{"compound": "ZrSnS3Se", "space_group": "P3m1", "method": "rVV10", "computed band gap [eV]": 0.50}
{"compound": "WZ indium monoarsenide", "method": "HSEsol", "computed band gap [eV]": 0.37, "experiment": "InAs (wurtzite, P63mc): band gap = 0.44 eV (nanostructure, 300 K, polarized photocurrent spectroscopy)"}
{"compound": "trigonal MoReS₂Se₂", "space_group": "No. 156", "method": "optB88-vdW", "computed band gap [eV]": 0.00}
{"compound": "hexagonal SiTe₆W₆Zn", "space_group": "No. 174", "system": "with the lattice vectors of W₆ZnSiSe₆", "method": "PBE", "computed band gap [eV]": 0.00}
{"compound": "hexagonal WN (tungsten mononitride)", "space_group": "No. 186", "system": "(0001) in-plane biaxial strain of -3.6%", "method": "LDA", "computed band gap [eV]": 0.00}
{"compound": "monoclinic MnTa₂V", "space_group": "No. 10", "method": "PBE", "computed band gap [eV]": 0.00}
{"compound": "trigonal Hf₂SSe₃", "space_group": "No. 156", "method": "HSE06", "computed band gap [eV]": 0.97, "experiment": "Hf2SSe3 (alloy, P-3m1): band gap = 1.35 eV (300 K, optical absorption edge)"}
{"compound": "Al2InGa3N3As3", "space_group": "P31m", "system": "on the lattice of Al2InGa3N3P3", "method": "HSEsol", "computed band gap [eV]": 0.00}
{"compound": "Mg3Hg3Se5S", "space_group": "Cm", "system": "+1.5% biaxial strain in the (001) plane, other dimensions held", "method": "PBE", "computed band gap [eV]": 0.25}
{"compound": "tetragonal PtS (platinous sulfide)", "space_group": "No. 131", "method": "HSE06@PBE", "computed band gap [eV]": 1.57, "experiment": "band gap = 0.64 eV (thermal gap)"}
{"compound": "monoclinic Hg₃MgS₄", "space_group": "No. 6", "method": "HSE06@PBE", "computed band gap [eV]": 1.17}
{"compound": "monoclinic Mn₄O₈Zn", "space_group": "No. 12", "method": "RPBE", "computed band gap [eV]": 0.00}
{"compound": "defect chalcopyrite cadmium indium selenide", "method": "LDA", "computed band gap [eV]": 0.75, "experiment": "band gap = 1.3 eV (β, indirect, absorption edge)"}
{"compound": "hexagonal Ga₂SSe", "space_group": "No. 187", "system": "under uniaxial strain of -2.4% in the [11̄00] direction, other dimensions fixed", "method": "r²SCAN+rVV10", "computed band gap [eV]": 1.46}
{"compound": "trigonal MgO₂Zn", "space_group": "No. 156", "system": "under an applied pressure of 3 GPa", "method": "HSE06@PBE", "computed band gap [eV]": 3.67, "experiment": "MgO2Zn (alloy, P63mc): band gap = 4.5 eV (film)"}
{"compound": "GaAl7N8", "space_group": "Pmm2", "method": "HSE06@PBE", "computed band gap [eV]": 4.50}
{"compound": "tetragonal CHf₃N₃Ti", "space_group": "No. 99", "system": "(110) in-plane biaxial strain of -1%", "method": "rev-vdW-DF2", "computed band gap [eV]": 0.00}
{"compound": "tetragonal Ba₃Sn₂", "space_group": "No. 96", "system": "-1% strain applied along the [001] axis", "method": "HSE06@PBE", "remark": "doubtful: the k-points may have missed a band edge, or a crossing of bands", "computed band gap [eV]": 0.87}
{"compound": "lonsdaleite (carbon)", "system": "(0001) in-plane biaxial strain of +1.6%", "method": "non-SCC DFTB (tight binding)", "computed band gap [eV]": 7.06, "experiment": "unstrained C (phase not stated): band gap = 5.5 eV (293 K, insulating carbon)"}
{"compound": "tetragonal Fe₃Mn", "space_group": "No. 123", "system": "(100) in-plane biaxial strain of +1%", "method": "optB88-vdW", "computed band gap [eV]": 0.00}
{"compound": "wurtzite AlP", "space_group": "P63mc", "method": "HSE06", "computed band gap [eV]": 2.67, "experiment": "AlP (F-43m): band gap = 2.49 eV"}
{"compound": "rhombohedral Bi₃SbTe₆", "space_group": "No. 160", "system": "(0001) biaxial strain, ε∥ = -1.5%, ε⊥ = 0", "method": "rev-vdW-DF2", "computed band gap [eV]": 0.21}
{"compound": "orthorhombic IrO₄Rh", "space_group": "No. 31", "method": "PBEsol", "computed band gap [eV]": 0.00}
{"compound": "orthorhombic TaZr", "space_group": "No. 65", "method": "RPBE", "computed band gap [eV]": 0.00}
{"compound": "trigonal HfSe₆SnZr", "space_group": "No. 156", "system": "(0001) biaxial strain, ε∥ = +2%, ε⊥ = 0", "method": "PBE0@PBE", "computed band gap [eV]": 1.68}
{"compound": "Mg3SeTe2", "space_group": "P3m1", "system": "+1% biaxial strain in the (0001) plane, other dimensions held", "method": "PBEsol", "computed band gap [eV]": 1.78}
{"compound": "rhombohedral As₂Ga₇P₅", "space_group": "No. 160", "system": "(101̄0) in-plane biaxial strain of +1.5%", "method": "HSE06", "computed band gap [eV]": 1.59}
{"compound": "periclase (magnesium monoxide)", "system": "(001) in-plane biaxial strain of +1%", "method": "HSE06@PBE", "computed band gap [eV]": 6.35, "experiment": "unstrained MgO (Fm-3m): band gap = 7.8 eV (direct)"}
{"compound": "rhombohedral GaInO₃", "space_group": "No. 161", "system": "+3% strain applied along the [0001] axis", "method": "HSE06@PBE", "computed band gap [eV]": 3.20, "experiment": "unstrained GaInO3 (β-Ga2O3 type, C2/m): band gap = 3.3 eV (approximate)"}
{"compound": "orthorhombic MoN₃TiV", "space_group": "No. 44", "system": "under an applied pressure of 6 GPa", "method": "SCAN", "computed band gap [eV]": 0.00}
{"compound": "rhombohedral O₂SnZn", "space_group": "No. 166", "method": "LDA", "computed band gap [eV]": 0.35}
{"compound": "tetragonal GePt₂SiTi₂", "space_group": "No. 115", "system": "-3.6% strain applied along the [100] axis", "method": "HSE06", "computed band gap [eV]": 1.41}